DFT results

DFT (PBEsol) run on Mn6AlGaN2 (space group Fm-3m) finished: volume = 10 Å³ per atom
hybrid DFT (HSE06) run on Sc4Co (space group I4/m), biaxial ε_∥ = +0.5%, (100) plane finished: volume = 21 Å³ per atom
DFT (PBEsol) run on YZrB4 (space group P6/mmm), (2+2) SL finished: volume = 11 Å³ per atom
DFT (r2SCAN) run on Cu2Si (space group R-3m) finished: volume = 13 Å³ per atom
rev-vdW-DF2 run on SrInN (space group P4/nmm) finished: volume = 21 Å³ per atom
SG4 run on Hf3NbCN2 (space group I4mm) finished: volume = 13 Å³ per atom
DFT-LDA run on CaLaBiTe (space group R3m) finished: volume = 33 Å³ per atom
MACE-MPA-0 (machine-learned potential) run on BaSrCrTaO6 (space group F-43m) (remark: not the ground state) finished: volume = 13 Å³ per atom
r²SCAN+D4 run on Cs3ClI2 (space group P-3m1) finished: volume = 52 Å³ per atom
DFT (r2SCAN) run on Zr2Ti2BiSb (space group I4mm) finished: volume = 21 Å³ per atom
hybrid DFT (HSE06) run on Cu2SbTe (space group Amm2) finished: volume = 22 Å³ per atom
optPBE-vdW run on ZnIn2Cl4 (space group C2/m) finished: volume = 27 Å³ per atom
DFT (PBEsol) run on TiNbN2 (space group I41/amd) finished: volume = 10 Å³ per atom
PET-OMat-S (machine-learned potential) run on Al2Tl2SSe3 (space group P3m1) finished: volume = 24 Å³ per atom
HSE12s run on CdPb3Sn2Se4Te2 (space group C2) finished: volume = 30 Å³ per atom
PET-OMAD-S (machine-learned potential) run on Y2AuCuGe2 (space group P3m1) finished: volume = 19 Å³ per atom
DFT (r2SCAN) run on Zn4Se3SF4 (space group P1) finished: volume = 21 Å³ per atom
SevenNet-0 (machine-learned potential) run on ordered Mg0.2Zn0.8S (space group R-3m) finished: volume = 17 Å³ per atom
hybrid DFT (HSE06) run on Ir2CuAl4 (space group R-3m) finished: volume = 15 Å³ per atom
MS1 run on AuCd-type MoIr finished: volume = 15 Å³ per atom [observed: volume 14.64 Å³/atom (diffraction)]
DFT (r2SCAN) run on HfNbV2C4 (space group P2/m) finished: volume = 10 Å³ per atom
hybrid DFT (HSE06) run on Ag2CdGeSeTe3 (space group Cm) finished: volume = 31 Å³ per atom
PET-OMAD-S (machine-learned potential) run on Au3BiSe4 (space group C2/m) finished: volume = 22 Å³ per atom
DFT (PBEsol) run on In2BP3 (space group I-4m2), -1.5% uniaxial strain along [001] finished: volume = 20 Å³ per atom
hybrid DFT (HSE06) run on SrLaPt2Zn2 (space group P-3m1) finished: volume = 23 Å³ per atom
MACE-MPA-0 (machine-learned potential) run on Hg5MgSe2Te4 (space group P3m1) finished: volume = 35 Å³ per atom
DFT (r2SCAN) run on LiYTe2 (space group I41/amd) finished: volume = 29 Å³ per atom
r²SCAN+rVV10 run on Nb3Se2Te4 (space group P3m1), under 1 GPa pressure finished: volume = 26 Å³ per atom
OFR2 run on ZrFe5 (space group F-43m), under 5 GPa pressure finished: volume = 13 Å³ per atom
PET-OMat-S (machine-learned potential) run on NaLi2BiI6 (space group R3) finished: volume = 37 Å³ per atom
DFT (PBEsol) run on B4CO4 (space group I-4) finished: volume = 7 Å³ per atom
DFT (PBEsol) run on indium antimonate (InSbO4) (space group F-43m) finished: volume = 29 Å³ per atom